{"compound": "CuInGeS4", "space_group": "No. 82", "method": "r2SCAN+rVV10", "E_form [eV/atom]": -0.55}
{"compound": "BaTa2O6", "space_group": "No. 55", "method": "r2SCANh", "remark": "without LO-TO splitting", "top zone-centre optical mode [cm^-1]": 852}
{"compound": "Ti3Ge2", "space_group": "No. 127", "method": "PBEsol", "bulk modulus B_0 [GPa]": 144}
{"compound": "NaGdTi2O6", "space_group": "No. 31", "method": "r2SCAN", "cutoff MFP giving half of the total lattice thermal conductivity at 300 K by the BTE with the r2SCAN meta-GGA [nm]": 22.7, "r2SCAN BTE 4ph share of heat-carrying phonon scattering at T = 300 K [%]": 6.8}
{"compound": "ZrSnO4", "space_group": "Cmmm", "method": "Boltzmann equation in r2SCAN", "off-diagonal fraction κ_OD/κ_L at 300 K (BTE, r2SCAN) [%]": 1.00, "max-to-min anisotropy ratio of the phonon thermal conductivity at 300 K from r²SCAN BTE calculations": 1.62, "smallest principal value of the lattice thermal conductivity tensor at 300 K from the Boltzmann transport equation with r²SCAN [W/(m·K)]": 24.21, "average phonon linewidth-to-frequency ratio at 300 K from the Boltzmann transport equation with r2SCAN [%]": 1.30, "average lattice thermal conductivity at 300 K from the Boltzmann transport equation with r2SCAN [W/(m·K)]": 29.75}
{"compound": "NaGaTe2", "space_group": "I-42d", "method": "r2SCAN", "bulk modulus B_0 [GPa]": 24}
{"compound": "Ca4As2O9", "space_group": "P-3c1", "method": "r2SCAN", "bulk modulus B_0 [GPa]": 122}
{"compound": "Cu6TaNbS8", "space_group": "No. 115", "method": "HSE06", "total magnetic moment per atom [μB/atom]": 0.00}
{"compound": "Ni2Ge", "space_group": "No. 194", "method": "r2SCAN", "E_form [eV/atom]": -0.23, "experimental value": "Ni2Ge (Pnma): formation enthalpy = -26.3 kcal/mol (298 K)"}
{"compound": "Ba2V2O7", "space_group": "P-1", "method": "r2SCAN+U", "calculated E_g^dir [eV]": 3.97, "experimental value": "band gap = 3.09 eV (powder, UV-visible absorption edge)"}
{"compound": "(101) BaMo3O10 surface", "space_group": "No. 14", "method": "r2SCAN", "specific surface energy [J/m^2]": 0.35}
{"compound": "Sr2NdBiO6", "space_group": "P21/c", "method": "HSE06", "remark": "4f levels left out", "calculated energy band gap [eV]": 3.76}
{"compound": "HfNb5C5", "space_group": "No. 12", "method": "r2SCAN", "total magnetic moment per atom [μB/atom]": 0.00}
{"compound": "KPd2Pb2", "space_group": "No. 12", "method": "r2SCAN", "E_form [eV/atom]": -0.32}
{"compound": "PtSO4", "space_group": "C2/c", "system": "temperature: 300, mass of: Pt, mass: 106.4", "method": "Boltzmann equation in the hybrid HSE06, with Pt's mass set to 106.4", "⟨κ_l⟩ (300 K, BTE, HSE06, one element assigned a different mass) [W/(m·K)]": 11.77, "phonon thermal conductivity κ_ph in the best heat-conducting direction at 300 K from HSE06 Boltzmann transport, with the mass of one atomic species altered [W/(m·K)]": 14.97, "lattice thermal conductivity along the least conductive direction at 300 K (BTE, HSE06, atomic mass of one element changed) [W/(m·K)]": 9.67, "ratio of maximum to minimum directional lattice thermal conductivity at 300 K from the Boltzmann transport equation with HSE06 and a modified atomic mass for one element": 1.55, "mean lattice thermal conductivity κ_l at 300 K from HSE06 Boltzmann transport, with all elements monoisotopic and one assigned a different mass [W/(m·K)]": 11.79, "average phonon linewidth-to-frequency ratio at 300 K from the HSE06 Boltzmann transport equation with the mass of one element altered [%]": 1.53}
{"compound": "Nb5Sb4", "space_group": "I4/m", "method": "r2SCAN+rVV10", "spectral width of the hyperbolic region [eV]": 0.00, "chroma": 2, "lightness L*": 75, "colour coordinate a*": 0.00, "b*": 2, "lowest principal plasma energy [eV]": 2.62}
{"compound": "Tb2V2O7", "space_group": "No. 227", "method": "HSE06", "remark": "4f levels left out", "calculated E_g^dir [eV]": 2.26}
{"compound": "SrZnO2", "space_group": "No. 26", "method": "HSE06", "ε_s": 10.9}
{"compound": "Co7Ni2", "space_group": "No. 162", "method": "r2SCAN", "total magnetic moment per atom [μB/atom]": 1.58}
{"compound": "Mg3HgO4", "space_group": "No. 31", "method": "AMSET without the carriers' screening of phonons (r2SCAN's bands fitted to HSE06's, with spin-orbit coupling)", "Fröhlich scattering fraction for holes in the impurity-free crystal at 900 K [%]": 84, "p-type power factor anisotropy at 900 K (AMSET, best-axis peak over worst-axis value at the same doping)": 66.2, "AMSET best-axis power factor S²σ at optimal hole doping at 900 K [μW/(cm K²)]": 9.1, "AMSET electrical conductivity at 900 K for a hole concentration of 10¹⁹ cm⁻³ [S/cm]": 1, "μ_p from AMSET at 900 K and 10¹⁹ holes/cm³ [cm²/Vs]": 1}
{"compound": "quadruple perovskite CaCu3Ti4O12", "method": "r2SCAN+U", "maximum local magnetic moment [μB]": 0.69, "magnetisation μ_0M [T]": 0.00, "lowest energy among non-FM spin configurations, referenced to FM [meV per magnetic atom]": -3, "experimental value": "ordered moment = 1 μB (perovskite-like, powder, for Cu, neutron diffraction)"}
{"compound": "KCo2As2", "space_group": "No. 139", "method": "r2SCAN+rVV10", "crystallographic density D_x [g/cc]": 5.44, "energy relative to the most stable decomposition products [meV atom⁻¹]": -41, "cohesive energy per atom [eV/atom]": 3.78, "density of states at the Fermi energy [per eV per atom]": 0.35}
{"compound": "Mg2VN3", "space_group": "No. 36", "method": "AMSET without the carriers' screening of phonons (r2SCAN's bands fitted to HSE06's, with spin-orbit coupling)", "p-type carrier mobility at 900 K computed with AMSET [cm²/Vs]": 2, "p-type PF_max (AMSET, 900 K) [μW/(cm K²)]": 8.7, "Seebeck coefficient calculated with AMSET at 900 K and a hole concentration of 10¹⁹ cm⁻³ [μV K⁻¹]": 559, "peak p-type ZT at 900 K with an assumed lattice thermal conductivity": 0.60, "hole mobility μ_h at 900 K along the second-highest-mobility axis (AMSET) [cm²/Vs]": 2, "polar optical phonon scattering rate of holes in the pure crystal at 900 K [per ps]": 328.8}
{"compound": "Al4SiO8", "space_group": "No. 2", "method": "r2SCAN", "mass of H₂O taken up from ice in the first step relative to the material's initial mass [%]": 6.8}
{"compound": "Ti2NbBi", "space_group": "No. 131", "method": "r2SCAN", "mean atomic volume [Å³ per atom]": 18.9}
{"compound": "(0001) DyAl2Ge2 surface", "space_group": "No. 164", "method": "r2SCAN", "specific surface energy [J/m^2]": 0.82}
{"compound": "(100) La2ZnPdO6 surface", "space_group": "No. 14", "method": "r2SCAN", "specific surface energy [J/m^2]": 1.41}
{"compound": "(013) MgSiSbP surface", "space_group": "No. 24", "method": "r2SCAN", "remark": "may be polar", "specific surface energy [J/m^2]": 0.61}
{"compound": "NaAg4Ga2", "space_group": "No. 136", "method": "r2SCAN", "E_form [eV/atom]": -0.04}
{"compound": "Sc3Ni4Ge2Si2", "space_group": "Immm", "method": "r2SCAN", "mean atomic volume [Å³ per atom]": 14.6}
{"compound": "Ti2GaN MAX phase", "method": "r2SCAN+DMFT at 600 K with no U on the anions, paramagnetic, from the conductivity under 0.5 eV", "plasma energy ħω_p from σ_1(ω) below 0.5 eV in dynamical mean-field theory [eV]": 3.94}
{"compound": "MgZn4Te5", "space_group": "No. 82", "system": "temperature: 300", "method": "HSE06", "HSE06 BTE lattice thermal conductivity κ_L in the best-conducting direction at 300 K [W/(m·K)]": 14.11, "isotopically pure mean κ_L at 300 K (HSE06, BTE) [W/(m·K)]": 14.49, "4ph share of the total scattering rate of heat-carrying phonons at 300 K (HSE06 phonon BTE) [%]": 18.6, "Λ at κ_cum/κ_L = 0.5 (HSE06 phonon BTE, 300 K) [nm]": 521.9, "lattice thermal conductivity along the a axis at 300 K from the Boltzmann transport equation with HSE06 [W/(m·K)]": 14.11, "lattice thermal conductivity along the b axis at 300 K from the Boltzmann transport equation with HSE06 [W/(m·K)]": 14.11}